M05-2X gives selenium at the sulfur position (Se_S) in AgCuS in Cmcm, no. 63 (1/8 substitution) a theoretical widest band gap in the vicinity of the Fermi level of 3.725 eV and a theoretical energy gap between occupied and unoccupied states of 3.725 eV. When undoped AgCuS (room-temperature orthorhombic (beta), Cmc21) is measured, the band gap is 0.9 eV (optical diffuse reflectance).

HSE06 predicts that a neutral Ba vacancy in Ba3Nb4O12 in Im-3m (38-atom cell) (remark: doubtful: the k-mesh, or the interpolation on it, may be too coarse) has an electronic DOS in a window of about ±0.4 eV centered on the Fermi energy of 0.141 states/eV per atom.

optPBE-vdW gives Pd2Se6Te in P-31m, no. 162 (remark: doubtful: it includes the strain energy of another functional's geometry) a formation energy from the elements of -0.14 eV atom⁻¹.

r2SCAN gives GaPd2Y2(101) in P4/mbm, no. 127 (11.5 Å thick layer) an avg. NN distance r_NN of 2.728 Å, a vertical distance between the film's topmost and bottommost nuclei of 10.71 Å and a min. internuclear distance of 2.530 Å.

r2SCAN gives Al2Au8Zn(001) in P-1, no. 2 (6.6 Å thick layer) a vacuum work function of 4.73 eV.

OFR2 gives PdAu3Cu4Sn4 in I4mm (remark: doubtful) an electronic DOS in a window of about ±0.4 eV centered on the Fermi energy of 0.338 states/eV per atom.

r2SCAN+SOC gives the (001) surface of VMo4 in C2/m (8.0 Å film) an electronic DOS in a window of about ±0.2 eV centered on the Fermi energy of 0.756 states/eV per atom.

HSEsol predicts that a 2D sheet of InS4Tl5 in C2/m, no. 12 (number of layers: 2) has a theoretical minimum direct band gap of 1.446 eV.

GFN1-xTB (tight binding) predicts that nitrogen at the carbon position (N_C) in CSi5 in Cmc2_1, no. 36 (1/6 substitution) has an electronic DOS in a window of about ±0.4 eV centered on the Fermi energy of 0.203 states/eV per atom.

r2SCAN+SOC predicts that Pd5Sn(110) in Cmme, no. 67 (9.1 Å thick layer) (remark: doubtful: it includes the strain energy of another functional's geometry) has a surface energy σ of 1.34 J/m2.

HSE06 gives a neutral vacant indium site (Va_In) (5-fold site) in CaIn3Pd4Sr2 in P-4m2, no. 115 (30 atoms per supercell, pure elements as reference) (remark: doubtful: it includes the strain energy of another functional's geometry) a defect formation enthalpy ΔH_f of 1.36 eV.

MACE-MPA-0 (machine-learned potential) gives NiPd2V4 in Cmmm, no. 65 a shear sound speed (polycrystalline) of 2.969 km s⁻¹ and a Debye temperature (elastic) of 412.4 K.

r2SCAN gives Mg5Y(101) in P4/mmm, no. 123 (16.7 Å thick layer) an avg. NN distance r_NN of 3.099 Å, a vertical distance between the film's topmost and bottommost nuclei of 15.57 Å and a min. internuclear distance of 3.003 Å.

vdW-DF predicts that a neutral vacant copper site (Va_Cu) (next to 10 Cu and 2 Zn) in Cu7Zn in Fm-3m, no. 225 (supercell of 32 atoms) has an electronic DOS in a window of about ±0.4 eV centered on the Fermi energy of 0.286 states/eV per atom.

PBEsol gives neutral aluminum on the iron site (Al_Fe) in AlFeRuTa in F-43m, no. 216 (supercell of 32 atoms) (remark: doubtful) a net spin magnetisation per cell of 0.107 μB and a max. atomic spin moment m_s of 0.024 μB.

HSE06 gives the (0001) surface of Ni2AgIn2 in P-3m1 (10.4 Å film) (remark: doubtful: it includes the strain energy of another functional's geometry) a surface energy σ of 1.09 J/m2.

GAM predicts that a neutral Ti vacancy (site 1 of 3) in Rb2Ti6O13 in C2/m (42-atom cell, from the pure elements) (remark: doubtful: it includes the strain energy of another functional's geometry) has a defect formation enthalpy ΔH_f of 10.83 eV.

r2SCAN-L predicts that lithium at the palladium position (Li_Pd) in CoFeP2Pd2 in P-4m2, no. 115 (1/8 substitution) (remark: doubtful: it includes the strain energy of another functional's geometry) has a substitution energy E_sub of -0.63 eV.

r2SCAN+rVV10 gives selenium at the phosphorus position (Se_P) in BCa3O3P in P6_3/mmc, no. 194 (1/6 substitution) (remark: doubtful: the moment doesn't fit the electron count, so bands are partly filled on this k-mesh) a net spin magnetisation per cell of 0.889 μB and a max. atomic spin moment m_s of 0.026 μB.

TM gives a neutral C vacancy (next to 3 Mo and 1 Si) in MoSiC2 in R3m (32-atom cell) an electronic DOS in a window of about ±0.4 eV centered on the Fermi energy of 0.398 states/eV per atom.

rev-vdW-DF2 gives a sheet of rhombohedral Bi2Te3 in R-3m (2 layers) an ionization potential (IP) of 5.23 eV. In experiments on Bi2Te3 (R-3m), the ionisation energy is 5.3 eV (photoemission threshold).

r2SCAN predicts that a neutral vacant indium site (Va_In) in Ag2InSr5 in Fmmm, no. 69 (32 atoms per supercell, pure elements as reference) has a defect formation enthalpy ΔH_f of 1.84 eV.

SOGGA predicts that Cd2Sr(110) in Imma, no. 74 (6.4 Å thick layer) has a surface energy σ of 0.83 J/m2.

PET-MAD-S 1.6 (machine-learned potential) gives Y8Au4MgInGa2 in P2/m (remark: doubtful) an Y4Au2InGa–Y4Au2MgGa mixing energy (R-3m endmembers as reference) of -3.789 meV per atom.

MACE-MPA-0 (machine-learned potential) gives Co2InNb2(101) in P4/mbm, no. 127 (5.6 Å thick layer) a surface energy σ of 1.95 J/m2.

HSE06 predicts that selenium at the carbon position (Se_C) in AuC2Cr4Ga in P-6m2, no. 187 (1/8 substitution) has a net spin magnetisation per cell of 38.32 μB and a max. atomic spin moment m_s of 3.054 μB.

OFR2 gives AgBa2Sn2 in C2/m, no. 12 a theoretical E_gap of 0.00 eV.

HSE06 gives Co10MnNi in Pmm2, no. 25 a magnetic moment per atom of 2.04 μB per atom.

r2SCAN+rVV10 gives iron at the vanadium position (Fe_V) in MgO10P2V2 in C2/m, no. 12 (1/6 substitution) a net spin magnetisation per cell of 9 μB and a max. atomic spin moment m_s of 3.290 μB.

PBEsol gives NbO4Y(010) in P2/c, no. 13 (10.8 Å thick layer) an ionization potential (IP) of 7.06 eV.

PBEsol gives F9MnTi2 in P-3m1, no. 164 an incompressibility of 90 GPa.

PBEsol gives a neutral B interstitial in Mg3BN3 in P4/mmm (56-atom cell) a theoretical widest band gap in the vicinity of the Fermi level of 0.589 eV and a theoretical energy gap between occupied and unoccupied states of 0.107 eV.